| Compound | Symmetry | Case | Method | Result | experiment |
|---|---|---|---|---|---|
| In2BSbAs2 | Imm2, #44 | -1% uniaxial strain along [100] | r²SCAN | unit-cell edge length a 3.998 Å; unit-cell parameter b 4.076 Å; c-axis length 18.29 Å; D_calc 5.706 g/cm³; mean nearest-neighbour distance 2.454 Å; minimum first-shell distance around As 2.284 Å | - |
| In5AlP4Sb2 | Pmm2, #25 | - | r²SCAN | unit-cell edge length a 4.261 Å; unit-cell parameter b 12.87 Å; c-axis length 6.048 Å; D_calc 4.850 g/cm³; mean nearest-neighbour distance 2.560 Å | - |
| Ru3Si | Fm-3m, #225 | - | GGA-PBEsol | unit-cell edge length a 5.963 Å; D_calc 10.38 g/cm³; mean nearest-neighbour distance 2.582 Å | - |
| Mn2SnPb3 | Fmm2 | - | GGA-PBEsol | unit-cell edge length a 5.531 Å; unit-cell parameter b 9.594 Å; c-axis length 9.777 Å; D_calc 10.88 g/cm³; mean nearest-neighbour distance 2.851 Å; minimum first-shell distance around Mn 2.765 Å | - |
| tricopper germanide (Cu3Ge) | Pm-3m, #221 | - | r²SCAN | unit-cell edge length a 3.674 Å; D_calc 8.815 g/cm³; mean nearest-neighbour distance 2.598 Å; minimum first-shell distance around Ge 2.598 Å; maximum distance from Ge to its first-shell neighbors 2.598 Å | - |
| SbAs5S3Se6 | Cm | -1.5% uniaxial strain along [100] | r²SCAN+D3(BJ) | unit-cell edge length a 6.433 Å; unit-cell parameter b 11.34 Å; c-axis length 9.639 Å; D_calc 5.157 g/cm³; mean nearest-neighbour distance 2.572 Å; minimum first-shell distance around S 2.633 Å | - |
| LuSe5 | Cmcm, #63 | at 4.5 GPa | r²SCAN+D3(BJ) | unit-cell edge length a 3.814 Å; unit-cell parameter b 13.83 Å; c-axis length 10.77 Å; D_calc 6.660 g/cm³; mean nearest-neighbour distance 2.586 Å; minimum first-shell distance around Se 2.421 Å | - |
| nevskite (bismuth monoselenide) | - | -1.5% uniaxial strain along [1-100] | r²SCAN+D3(BJ) | unit-cell edge length a 4.172 Å; c-axis length 23.53 Å; D_calc 8.008 g/cm³; mean nearest-neighbour distance 2.911 Å; minimum first-shell distance around Se 2.843 Å; maximum distance from Se to its first-shell neighbors 3.092 Å | unstrained BiSe (P-3m1): a = 5.99 Å (298 K); unstrained BiSe (hexagonal, P-3m1): density = 8.4 g/cm³ |
| Ta2VFe3 | R-3m, #166 | spins parallel | GGA-PBEsol | unit-cell edge length a 4.864 Å; c-axis length 11.32 Å; D_calc 12.46 g/cm³; mean nearest-neighbour distance 2.480 Å | - |
| Sc6In2N | Fm-3m, #225 | - | r²SCAN | unit-cell edge length a 9.015 Å; D_calc 4.655 g/cm³; mean nearest-neighbour distance 2.421 Å; minimum first-shell distance around Sc 2.202 Å; maximum distance from Sc to its first-shell neighbors 2.202 Å | - |
| MnFe5CoNi | Immm, #71 | +1.5% biaxial strain in the (001) plane | GGA-PBEsol | unit-cell edge length a 5.633 Å; unit-cell parameter b 5.706 Å; c-axis length 5.523 Å; D_calc 8.452 g/cm³; mean nearest-neighbour distance 2.434 Å; minimum first-shell distance around Fe 2.434 Å | - |
| Ni2In | Cmcm, #63 | -1.5% uniaxial strain along [100] | r²SCAN | unit-cell edge length a 3.515 Å; unit-cell parameter b 11.67 Å; c-axis length 3.950 Å; D_calc 9.515 g/cm³; mean nearest-neighbour distance 2.542 Å; minimum first-shell distance around Ni 2.537 Å | - |
| Nb2Mo2CN3 | P3m1, #156 | +1.2% uniaxial strain along [0001] | r²SCAN | unit-cell edge length a 2.913 Å; c-axis length 11.64 Å; D_calc 8.384 g/cm³; mean nearest-neighbour distance 2.182 Å; minimum first-shell distance around N 2.146 Å; maximum distance from N to its first-shell neighbors 2.336 Å | - |
| SrTa2V2O11 | Cm, #8 | - | HSE | unit-cell edge length a 9.541 Å; unit-cell parameter b 5.546 Å; c-axis length 9.570 Å; D_calc 5.054 g/cm³; mean nearest-neighbour distance 1.809 Å; conventional-cell β 109.3 degrees | - |
| Zr3O | R-3c, #167 | +3% biaxial strain in the (11-20) plane | r²SCAN | unit-cell edge length a 5.739 Å; c-axis length 16.05 Å; D_calc 6.520 g/cm³; mean nearest-neighbour distance 2.277 Å; minimum first-shell distance around Zr 2.250 Å; maximum distance from Zr to its first-shell neighbors 2.357 Å | unstrained Zr3O (R-3c): a = 5.63, c = 15.592 Å (diffraction) |
| Rh3Co13 | Cmm2, #35 | - | GGA-PBEsol | unit-cell edge length a 5.060 Å; unit-cell parameter b 8.054 Å; c-axis length 8.673 Å; D_calc 10.10 g/cm³; mean nearest-neighbour distance 2.446 Å; minimum first-shell distance around Rh 2.477 Å | - |
| ZrSnPtS6 | P3m1, #156 | - | r²SCAN+rVV10 | unit-cell edge length a 3.623 Å; c-axis length 16.99 Å; D_calc 5.136 g/cm³; mean nearest-neighbour distance 2.508 Å | - |
| Fe4Co2PdNi | P4mm, #99 | - | GGA-PBEsol | unit-cell edge length a 2.673 Å; c-axis length 12.93 Å; D_calc 9.104 g/cm³; mean nearest-neighbour distance 2.456 Å; minimum first-shell distance around Co 2.387 Å; maximum distance from Co to its first-shell neighbors 2.933 Å | - |
| SrPbH2O2ClBr | P3m1 | +1.6% uniaxial strain along [11-20] | HSE | unit-cell edge length a 4.195 Å; c-axis length 10.27 Å; D_calc 4.660 g/cm³; mean nearest-neighbour distance 1.829 Å; minimum first-shell distance around Pb 2.503 Å; maximum distance from Pb to its first-shell neighbors 2.533 Å | - |
| TiV5Cr2 | I4/mmm | - | r²SCAN | unit-cell edge length a 5.934 Å; c-axis length 5.945 Å; D_calc 6.449 g/cm³; mean nearest-neighbour distance 2.571 Å | - |
| Co3Cu3Al2 | Amm2, #38 | +0.75% biaxial strain in the (001) plane | GGA-PBEsol | unit-cell edge length a 4.125 Å; unit-cell parameter b 5.075 Å; c-axis length 8.722 Å; D_calc 7.665 g/cm³; mean nearest-neighbour distance 2.491 Å; minimum first-shell distance around Al 2.496 Å | - |
| Au2ZnGa3 | Pn-3m, #224 | - | r²SCAN | unit-cell edge length a 6.059 Å; D_calc 9.979 g/cm³; mean nearest-neighbour distance 2.624 Å | - |
| LuSbO4 | I41/amd, #141 | - | HSE | unit-cell edge length a 7.151 Å; c-axis length 6.702 Å; D_calc 6.992 g/cm³; mean nearest-neighbour distance 1.935 Å | - |
| orthorhombic mercury monoxide | - | -1.6% biaxial strain in the (010) plane | HSE06+D3 | unit-cell edge length a 6.546 Å; unit-cell parameter b 5.812 Å; c-axis length 3.566 Å; D_calc 10.60 g/cm³; mean nearest-neighbour distance 2.027 Å; minimum first-shell distance around Hg 2.027 Å | HgO (Pnma): a = 6.612, b = 5.52, c = 3.521 Å (on the paper's own axes); unstrained HgO (montroydite, Pnma): density = 11.1 g/cm³ |
| CsRbK2Pt2Te4 | C2 | -0.5% biaxial strain in the (010) plane | HSE | unit-cell edge length a 9.078 Å; unit-cell parameter b 10.78 Å; c-axis length 7.993 Å; D_calc 5.664 g/cm³; mean nearest-neighbour distance 3.039 Å; minimum first-shell distance around Pt 2.640 Å | - |
| Ga2CrTeO8 | Cmmm | -2.4% biaxial strain in the (001) plane | r²SCAN | unit-cell edge length a 6.133 Å; unit-cell parameter b 6.368 Å; c-axis length 6.084 Å; D_calc 6.248 g/cm³; mean nearest-neighbour distance 1.890 Å; minimum first-shell distance around Ga 1.935 Å | - |
| Sc3Hf2ZrRu3Ir3 | Imm2, #44 | -0.75% biaxial strain in the (010) plane | r²SCAN | unit-cell edge length a 4.535 Å; unit-cell parameter b 13.79 Å; c-axis length 6.401 Å; D_calc 12.14 g/cm³; mean nearest-neighbour distance 2.773 Å; minimum first-shell distance around Sc 2.770 Å | - |
| Sn4GeSi3 | Cm, #8 | - | r²SCAN | unit-cell edge length a 14.15 Å; unit-cell parameter b 4.258 Å; c-axis length 7.406 Å; D_calc 4.773 g/cm³; mean nearest-neighbour distance 2.501 Å; conventional-cell β 99.88 degrees | - |
| RbFeO6I | P312, #149 | at 5 GPa | r²SCAN | unit-cell edge length a 4.969 Å; c-axis length 6.008 Å; D_calc 4.707 g/cm³; mean nearest-neighbour distance 1.966 Å | - |
| NiAgGa4 | P4/mmm, #123 | - | r²SCAN | unit-cell edge length a 4.011 Å; c-axis length 6.263 Å; D_calc 7.342 g/cm³; mean nearest-neighbour distance 2.466 Å; minimum first-shell distance around Ni 2.425 Å; maximum distance from Ni to its first-shell neighbors 2.425 Å | - |
| ScHfSb | P4/nmm, #129 | - | r²SCAN | unit-cell edge length a 4.203 Å; c-axis length 7.763 Å; D_calc 8.358 g/cm³; mean nearest-neighbour distance 2.957 Å | - |
| Ti2Co2In | P4/mbm, #127 | - | r²SCAN | unit-cell edge length a 7.019 Å; c-axis length 2.932 Å; D_calc 7.550 g/cm³; mean nearest-neighbour distance 2.564 Å | - |